Simulation summary

AsMgNa (F-43m, cubic) | PET-OMat-S (machine-learned potential) | average volume per atom: 23.5 Å3/atom; vs experiment: AsMgNa (P4/nmm): volume 23.18 Å³/atom (diffraction)
MgRhZr2 (P4mm, tetragonal) | optB88-vdW | average volume per atom: 19.6 Å3/atom
ordered Ba0.5Sr0.5Te (P4/mmm, tetragonal), at 3 GPa | PET-OMAD-S (machine-learned potential) | average volume per atom: 36.3 Å3/atom
S2Zr (R-3m, rhombohedral) | DFT (LDA) | average volume per atom: 21.3 Å3/atom
spinel Al2CdO4 | DFT-HSE06 | average volume per atom: 10.5 Å3/atom
In7N3Sb4 (R3), at 2 GPa | PET-OMAD-S (machine-learned potential) | average volume per atom: 23.5 Å3/atom
Al2N2Ti3V (P3m1, trigonal) | DFT-r2SCAN | average volume per atom: 12.7 Å3/atom
AsGa2In2N3 (Pmm2, orthorhombic), (010) plane strained biaxially by +1.2% | DFT-HSE06 | average volume per atom: 16.1 Å3/atom
chalcopyrite CuGaTe2 (I-42d), +1.5% uniaxial strain along [001] | DFT-r2SCAN | average volume per atom: 27.5 Å3/atom
AsGeSe (Pnna, orthorhombic), +2.25% uniaxial strain parallel to [010] | PET-OMat-S+D3(BJ) (machine-learned potential) | average volume per atom: 25.4 Å3/atom; vs experiment: unstrained AsGeSe (Pnna): volume 24.94 Å³/atom (diffraction)
h-BN (P63/mmc, hexagonal), -0.5% uniaxial strain parallel to [11-20] | rev-vdW-DF2 | average volume per atom: 8.8 Å3/atom; vs experiment: unstrained BN (P63/mmc): volume 9.04 Å³/atom (diffraction)
Co2HfSc3 (Fmm2, orthorhombic) | DFT-PBEsol | average volume per atom: 17.7 Å3/atom
Ga2Se2Te (I41md, tetragonal), (100) plane strained biaxially by +1.5% | MS1 | average volume per atom: 30.4 Å3/atom; vs experiment: unstrained Ga2Se2Te (I41md): volume 28.26 Å³/atom (diffraction)
Ca2AuZn6 (P-3m1) | DFT-PBEsol | average volume per atom: 18.0 Å3/atom
Ag4PdSr (P-6m2, hexagonal), (10-10) plane strained biaxially by -1% | DFT-PBEsol | average volume per atom: 19.9 Å3/atom
CdPb3S6Sn2 (Pm, monoclinic), at 1.5 GPa | DFT-PBEsol | average volume per atom: 23.5 Å3/atom
Mg2Zn3O5 (R-3m) | rigid-ion Morse (force field) | average volume per atom: 9.2 Å3/atom
Hf3Si2 (P4/mbm, tetragonal), (110) plane strained biaxially by -1% | HSE03 | average volume per atom: 17.8 Å3/atom
CuIrW2 (Fmmm, orthorhombic) | DFT-r2SCAN | average volume per atom: 14.4 Å3/atom
In2Ga3P2As3 (Imm2), +2% biaxial strain in the (001) plane | DFT-PBEsol | average volume per atom: 24.1 Å3/atom
Ca2Ga2SrZn2 (R-3m, rhombohedral) | PET-OMat-S (machine-learned potential) | average volume per atom: 26.1 Å3/atom
As2HfSn2Zr (P4mm, tetragonal) | DFT-HSE06 | average volume per atom: 21.4 Å3/atom
ordered InP0.2As0.8 (I-4, tetragonal) | DFT-PBEsol | average volume per atom: 27.6 Å3/atom
In2Al2NP3 (P3m1) | DFT-HSE06 | average volume per atom: 20.4 Å3/atom